Simulation summary

Crystal & Symmetry & Case & Theory & Result & experimental value \\
\hline
Ra2SrCaBr8 & C2/m & +3% uniaxial strain along [010] & r2SCAN+rVV10+SOC & volume 36 Å³/atom & - \\
Mo6B2Ge & P312 & - & GGA-PBEsol & longitudinal wave speed cL in a polycrystal 5.669 km/s; transverse sound velocity vt of the polycrystalline aggregate 2.856 km/s; Debye temperature (elastic) 389.6 K & - \\
ScNi2Al & P63/mmc & - & GGA-PBEsol & volume 14 Å³/atom & - \\
CdGa2GeO6 & P-3m1 & - & rVV10 & formation enthalpy -1.6 eV/atom & - \\
SrPt2As2 & I4/mmm & - & DFT-LDA & formation enthalpy -0.8 eV/atom & - \\
Zr8Si3Ge & P422 & - & GGA-PBEsol & volume 19 Å³/atom & - \\
Ti3Mo5 & Im-3m & - & HSE & electronic DOS in a window of about ±0.2 eV centered on the Fermi energy 1.192 states/eV per atom & - \\
In2TeSe & R3m & - & HSE06+D3(BJ) & calculated minimum vertical band gap 0.791 eV & - \\
Ba2Pd3 & Immm & at the lattice parameters of Sr2Pd3 & HISS & calculated band gap 0.0 eV & - \\
CaCo2O6 & P-31m & uniaxial strain ε = +1.5% along [11-20] & HSE12s & volume 12 Å³/atom & - \\
FrAtBrCl & R3m & - & GGA-PBEsol & volume 39 Å³/atom & - \\
2H-molybdenum ditelluride & - & - & rev-vdW-DF2 & volume 25 Å³/atom & volume = 24.96 Å³/atom (diffraction) \\
CaSn4S5 & Immm & - & HSE & volume 24 Å³/atom & - \\
Cs2LiAlF6 & P-3m1 & - & GGA-PBEsol & calculated band gap 7.1 eV & - \\
CaMg2S3 & Immm & - & PET-OMAD-S (machine-learned potential) & formation enthalpy -1.7 eV/atom & - \\
In2Ga3As4Bi & I-4m2 & - & PET-MAD-S 1.6 (machine-learned potential) & incompressibility 55 GPa & - \\